LiTa2S4 in P-3m1, sheet, 1 layer by DFT (LDA) => work function 6.01 eV
rutile O$_2$W(100) slab in #136, d$_{slab}$ = 5.0 Å by WC => work function 6.07 eV [experiment: O2W (P21/c): work function = 4.95 eV]
4Ha-NbSe$_2$, 2D sheet, 5-layer stack by PBE+D3(BJ) => work function 5.59 eV [experiment: NbSe2 (P63/mmc): work function = 5.9 eV]
Ag$_3$Au(0001) slab in #194, d$_{slab}$ = 9.4 Å by RPBE => work function 4.29 eV
MnP, (100)-oriented slab, ca. 10 Å thick, outermost phosphorus exchanged for tellurium by DFT-r2SCAN => work function 4.35 eV
HfZrSe4 in R-3m, (11-20) surface, 5.0 Å film by DFT-PBE (remark: doubtful) => work function 4.71 eV
NbSSe in #186, 2D sheet, 2-layer stack by MS2 (remark: doubtful) => work function 6.01 eV
face-centered cubic Ru(111) slab, d$_{slab}$ = 6.6 Å by DFT-r2SCAN => work function 5.03 eV [experiment: Ru (hcp, P63/mmc): work function = 4.52 eV (photoelectric)]
AuInSn$_2$, (110)-oriented slab, about 7 Å thick, orientation given in the ordered crystal's axes, with silver in place of the outermost indium by DFT-PBE (remark: doubtful) => work function 4.37 eV
Sr, (10$\bar{1}$0)-oriented slab, ca. 11 Å thick, outermost strontium exchanged for lead by vdW-DF-cx => work function 3.24 eV
Ag$_3$Zn(111) slab in #221, d$_{slab}$ = 11.5 Å by DFT-PBE => work function 4.48 eV
CTa$_2$, (10$\bar{1}$0)-oriented slab, ca. 8 Å thick, outermost tantalum exchanged for vanadium by DFT-PBE => work function 3.36 eV
hexagonal BRh(10$\bar{1}$0) slab, d$_{slab}$ = 5.8 Å by DFT-PBEsol => work function 4.49 eV
CoHfNiSi$_2$(010) slab in #12, d$_{slab}$ = 7.4 Å by WC => work function 4.47 eV
B$_2$NbSc(100) slab in #31, d$_{slab}$ = 4.7 Å by DFT-r2SCAN => work function 3.47 eV
BP, neutral vacancy on the P sublattice ($\mathrm{V_{P}}$) in a sheet, 32-atom simulation cell by DFT-PBE => work function 4.47 eV
PdPtSi(100) slab in #119, d$_{slab}$ = 10.1 Å by DFT-PBEsol => work function 5.14 eV
CrB-type ScSi in Cmcm, (001) surface, 7.3 Å film by DFT-PBE => work function 3.62 eV
GePt$_2$Si, (100)-oriented slab, with a thickness of about 7 Å, orientation given in the ordered crystal's own axes by DFT-PBEsol => work function 4.90 eV
AsNiRh(100) slab in #129, d$_{slab}$ = 8.9 Å by DFT (LDA) => work function 4.91 eV
NiSb2 in Pnnm, (001) surface, 7.8 Å film by DFT-PBE => work function 4.60 eV
rhombohedral Sb(11$\bar{2}$0) slab, d$_{slab}$ = 8.8 Å by DFT-PBE => work function 4.32 eV [experiment: Sb (R-3m): work function = 4.56 eV (mean of literature values, surface cleanliness less certain)]
NbW(010) slab in #67, d$_{slab}$ = 4.6 Å by DFT-PBE => work function 4.51 eV
N$_2$TaW(11$\bar{2}$0) slab in #156, d$_{slab}$ = 9.1 Å by DFT-PBEsol => work function 4.25 eV